{"compound": "tetragonal ThBiTe", "space_group": "P4/nmm", "method": "GGA-PBEsol", "calculated band gap [eV]": 0.00}
{"compound": "SnO2", "space_group": "Fddd", "measured": "SnO2 (cassiterite, P42/mnm): density = 7.02 g/cm³ (specific gravity)", "method": "GGA-PBEsol", "density [g/cm³]": 3.644, "mean distance to the nearest neighbour [Å]": 1.928, "lattice constant a [Å]": 5.659, "lattice constant b [Å]": 11.32, "lattice constant c [Å]": 17.15, "mean distance from the Sn site to its 4 nearest neighbours [Å]": 1.933}
{"compound": "B2 MgAg", "space_group": "Pm-3m", "system": "+1.5% biaxial strain in the (001) plane", "measured": "unstrained MgAg (Pm-3m): volume = 18.16 Å³/atom (diffraction)", "method": "PW91", "volume [Å³/atom]": 18.7}
{"compound": "orthorhombic Cd₃MnTe₄", "space_group": "Pmm2", "system": "+4.5% (001) biaxial strain", "method": "r²SCAN", "lattice constant a [Å]": 4.802, "lattice constant b [Å]": 9.611, "lattice constant c [Å]": 6.071, "density [g/cm³]": 5.349, "mean distance to the nearest neighbour [Å]": 2.815, "shortest distance from Te to its first shell of neighbours [Å]": 2.767}
{"compound": "monoclinic CoPtPdNi", "space_group": "Pm", "system": "+0.5% (001) biaxial strain", "method": "GGA-PBEsol", "magnetic moment [μB/atom]": 0.83}
{"compound": "B11 TiAg", "space_group": "P4/nmm", "system": "-1.5% uniaxial deformation along [100]", "measured": "unstrained TiAg (P4/mmm): volume = 17.17 Å³/atom (diffraction)", "method": "LDA", "volume [Å³/atom]": 15.9}
{"compound": "monoclinic LiAsSe₂", "space_group": "C2/m", "measured": "LiAsSe2 (Cc): band gap = 1.11 eV (powder)", "method": "GGA-PBE", "calculated smallest direct gap [eV]": 0.459}
{"compound": "α-sodium hydroxide", "system": "-4.5% [010] uniaxial strain, lateral dimensions fixed", "method": "GGA-PBE", "mean distance to the nearest neighbour [Å]": 1.417, "shortest distance from Na to its first shell of neighbours [Å]": 2.306, "longest distance from Na to its first shell of neighbours [Å]": 2.446}
{"compound": "Sb₂Ge₃O₉", "system": "atomically thin sheet", "method": "PBE0@PBE", "electron affinity [eV]": 1.41}
{"compound": "S", "space_group": "P3121", "method": "LDA", "remark": "doubtful: it relaxed to a cell whose proportions differ from the given one's by over 8%", "lowest optical phonon at the zone centre (negative if imaginary) [cm⁻¹]": 168.9}
{"compound": "monoclinic Li₂MnO₂F", "space_group": "Cc", "system": "+2% (001) biaxial strain", "method": "CHGNet 0.3.0 (machine-learned potential)", "volume [Å³/atom]": 9.6}
{"compound": "rhombohedral SrZrN₂", "space_group": "R-3m", "system": "-1.6% (0001) biaxial strain", "method": "BLYP", "volume [Å³/atom]": 14.9}
{"compound": "monoclinic SnGeSi₂O₈", "space_group": "P2/m", "method": "GGA-PBEsol", "lowest optical phonon at the zone centre (negative if imaginary) [cm⁻¹]": 151.3}
{"compound": "orthorhombic Pt₂Ge", "space_group": "Pnma", "system": "fixed Co₂Ge cell", "method": "GGA-PBEsol", "density of states within about 0.4 eV of the Fermi level [states/eV per atom]": 0.307}
{"compound": "wurtzite gallium(III) nitride", "space_group": "P6₃mc", "system": "fixed AlN cell", "measured": "unstrained GaN (wurtzite, P63mc): band gap = 3.4 eV (at Γ)", "method": "LDA", "calculated smallest direct gap [eV]": 2.675}
{"compound": "tetragonal Hf₂Ge₂SeS", "space_group": "P4mm", "method": "GGA-PBE", "remark": "doubtful: it includes the strain energy of another functional's geometry", "formation energy [eV/atom]": -0.95}
{"compound": "Ta3Ru2", "space_group": "P4/mmm", "system": "-0.5% biaxial strain in the (100) plane", "method": "GGA-PBEsol", "density of states within about 0.2 eV of the Fermi level [states/eV per atom]": 0.944, "energy relative to the unstrained cell [meV/atom]": 0.019, "mean in-plane stress, positive in tension [GPa]": 0.065}
{"compound": "orthorhombic arsenic", "space_group": "Cmce", "system": "at a pressure of 2 GPa", "measured": "As (Cmce) at ambient pressure: volume = 22.13 Å³/atom (diffraction)", "method": "PBE+D3(BJ)", "volume [Å³/atom]": 20.7}
{"compound": "hexagonal SrAgAs", "space_group": "P6₃/mmc", "system": "+2.4% [1-100] uniaxial strain, lateral dimensions fixed", "method": "LDA", "remark": "doubtful: differences from other cells or methods may come from unequal k-meshes, smearings or other settings", "lowest optical phonon at the zone centre (negative if imaginary) [cm⁻¹]": 43.63}
{"compound": "Sr2ZrTiO6", "space_group": "P4/mcc", "method": "RPBE+U", "electron effective mass [m_e]": 0.81}
{"compound": "cubic Na₂RbBiI₆", "space_group": "Fm-3m", "method": "GGA-PBEsol", "electron effective mass [m_e]": 0.48}
{"compound": "orthorhombic TaSbO₅", "space_group": "Cmcm", "method": "GGA-PBE", "remark": "without LO-TO splitting", "highest zone-center phonon [cm-1]": 917}
{"compound": "h-boron nitride", "space_group": "P6₃/mmc", "system": "at a pressure of 3 GPa", "measured": "BN (hexagonal (h-BN), P63/mmc) at ambient pressure: a = 2.504, c = 6.661 Å; BN (hexagonal, P63/mmc) at ambient pressure: density = 2.2 g/cm³", "method": "r²SCAN+rVV10", "lattice constant a [Å]": 2.495, "lattice constant c [Å]": 6.189, "density [g/cm³]": 2.471, "mean distance to the nearest neighbour [Å]": 1.440, "shortest distance from N to its first shell of neighbours [Å]": 1.440, "longest distance from N to its first shell of neighbours [Å]": 1.440}
{"compound": "chalcopyrite magnesium silicon arsenide", "space_group": "I-42d", "method": "r²SCAN", "volume [Å³/atom]": 23.4}